| Formula | Space group | Case | Functional | Remark | Result | observed |
|---|---|---|---|---|---|---|
| Ba3SmCrTe6 | R-3c | - | PBE | 4f levels left out | computed band gap on the k-point mesh, which may exceed the true gap (0 if below 0.1 eV) 0.80 eV | - |
| In3GaSe3S | P3m1 | +1.6% (0001) biaxial strain, out-of-plane dimension fixed | PET-OMAD-S+D3(BJ) (machine-learned potential) | - | lowest Γ-point phonon frequency excluding acoustic modes (imaginary reported as negative) 19.24 cm⁻¹ | - |
| Li2ZrF6 | P-31m | -1% biaxial strain in the (0001) plane | PBE0@PBE | - | computed E_g^dir 10.46 eV | - |
| Cs2PbS3 | Cmcm | - | HSE06 | - | computed E_g^dir 1.296 eV | - |
| MnCoAl2 | P4/mmm | biaxial ε_∥ = -1.2%, (110) plane | optB88-vdW | - | electronic DOS in a window of about ±0.2 eV centered on the Fermi energy 0.627 states/eV per atom; average electron speed at the Fermi level 3.298 10⁵ m/s; spin polarisation in the vicinity of the Fermi level -59.74 %; max. atomic spin moment m_s 1.487 μ_B | - |
| As5SbSe2Te7 | P3m1 | - | r2SCAN+D3(BJ) | - | ρ_calc 6.223 g/cc; nearest-neighbor distance averaged over all atoms 2.836 Å; lattice constant a 4.026 Å; lattice parameter c 29.42 Å; average of the 6 shortest interatomic distances from the As site 2.854 Å | - |
| VTaO4 | P-4m2 | - | HSE06 | doubtful: the step to a band edge, which was taken from another method's bands, may not hold here | computed E_gap 2.53 eV | - |
| ZrSe2 (zirconium diselenide) | P-3m1 | - | vdW-DF-cx | doubtful: so small a gap may close between the k-points | computed E_gap 0.08 eV | band gap 1.18 eV |
| TiWCN | R3m | - | r2SCAN | - | enthalpy of formation -0.79 eV/atom | - |
| MnFe2 | C2/m | - | MACE-MPA-0 (machine-learned potential) | - | Voigt–Reuss–Hill shear modulus 89.74 GPa; Young's modulus (Voigt–Reuss–Hill average) 218.2 GPa; Poisson's ratio (Voigt–Reuss–Hill average) 0.216; polycrystalline P-wave velocity 5.349 km s⁻¹; polycrystalline shear wave velocity 3.221 km s⁻¹; Debye temperature from elastic constants 481.8 K | - |
| TaNiAl2 | I4/mmm | - | optB88-vdW | - | electronic DOS in a window of about ±0.2 eV centered on the Fermi energy 0.885 states/eV per atom; average electron speed at the Fermi level 2.545 10⁵ m/s | - |
| HfSnSe2Te2 | P3m1 | - | rVV10 | - | cell volume per atom 29.7 Å³ per atom | - |
| Ga2AlAs3 | P3m1 | - | SevenNet-l3i5 (machine-learned potential) | - | second-order elastic constant C44 26.35 GPa | - |
| ZrTi3O8 | P1 | biaxial ε_∥ = -0.5%, (001) plane | rigid-ion Morse (force field) | doubtful | strain energy 0.543 meV atom⁻¹; mean in-plane stress (negative in compression) -1.415 GPa | - |
| Pb2TiSnO6 | I4mm | biaxial ε_∥ = -0.8%, (001) plane | r2SCAN | - | computed E_g^dir 3.062 eV | - |
| Mg3CdHg2Te6 | Pm | - | SevenNet-l3i5 (machine-learned potential) | without LO-TO splitting | highest phonon wavenumber at q = 0 (without LO–TO splitting) 235 cm⁻¹ | - |
| Zr3CN | R3c | biaxial ε_∥ = +2.4%, (0001) plane | PBE | - | ε_⊥ (normal to the (0001) plane) -1.444 % | - |
| GaSe | P63/mmc | +3% biaxial strain in the (11-20) plane, other dimensions held | rev-vdW-DF2 | - | electronic DOS in a window of about ±0.2 eV centered on the Fermi energy 0.322 states/eV per atom; strain energy 18.30 meV atom⁻¹; mean in-plane stress (negative in compression) 3.885 GPa | - |
| Hg3SeTe2 | P-3m1 | - | optB88-vdW | - | cell volume per atom 27.4 Å³ per atom | - |
| Hf2NiCu | Amm2 | - | PBE | - | electronic DOS in a window of about ±0.2 eV centered on the Fermi energy 0.975 states/eV per atom; average electron speed at the Fermi level 2.193 10⁵ m/s | - |
| GaPO4 (gallium orthophosphate) | I-4 | - | HSE06@PBE | - | computed E_gap 6.80 eV | GaPO4 (P3121): band gap 7.1 eV |
| In3Al2P5 | I-4m2 | - | AM05 | - | computed E_gap 1.30 eV | In3Al2P5 (alloy, P63mc): band gap 2.23 eV (nanostructure, 300 K, photoluminescence) |
| In2GaTe3 | Immm | - | PBE | - | electronic DOS in a window of about ±0.2 eV centered on the Fermi energy 0.441 states/eV per atom | - |
| MoNbN2 | P-6m2 | - | PBEsol | - | computed E_gap 0.00 eV | - |
| HfWN2 | Pmm2 | - | PBE | - | ρ_calc 14.68 g/cc; nearest-neighbor distance averaged over all atoms 2.217 Å | - |
| HfSiN2 | P4/mmm | - | PET-OMat-S (machine-learned potential) | - | cell volume per atom 11.2 Å³ per atom | - |
| CoVO4 | Cmmm | -1% biaxial strain in the (100) plane | PBE | - | electronic DOS in a window of about ±0.2 eV centered on the Fermi energy 0.502 states/eV per atom; strain energy 3.706 meV atom⁻¹; mean in-plane stress (negative in compression) -6.065 GPa | - |
| NdRh3C | Pm-3m | -1.5% biaxial strain in the (001) plane | r2SCAN | 4f levels left out | computed E_gap 0.00 eV | - |
| AuCu5I6 | P3m1 | - | PBE | - | electron effective mass 0.18 m_e | - |
| MnFePt6 | P4/mmm | - | PBEsol | - | magnetic moment per atom 1.10 Bohr magnetons per atom | - |
| Cr3Ga | Pm-3n | - | WC | - | electronic DOS in a window of about ±0.2 eV centered on the Fermi energy 0.662 states/eV per atom | - |
| NbReS2Se2 | P3m1 | - | rev-vdW-DF2 | - | ρ_calc 7.073 g/cc; nearest-neighbor distance averaged over all atoms 2.478 Å; lattice constant a 3.346 Å; lattice parameter c 12.14 Å; average of the 6 shortest interatomic distances from the Nb site 2.531 Å | - |